Simulation summary

Task: estimate the r²SCAN result for Ti3VCo4 (space group P4/mmm).
Answer: calculated band gap 0.00 eV

Task: estimate the r²SCAN result for P4V (space group C2/c, monoclinic) (+1.5% biaxial strain in the (100) plane).
Answer: lattice constant a 5.224 Å, lattice constant b 11.12 Å, lattice constant c 5.929 Å, density 3.616 g/cm³, mean distance to the nearest neighbour 2.235 Å and shortest distance from V to its first shell of neighbours 2.354 Å
In experiments on P4V (C2/c), a = 5.259, b = 10.997, c = 5.879 Å (structure refinement, on the paper's own axes).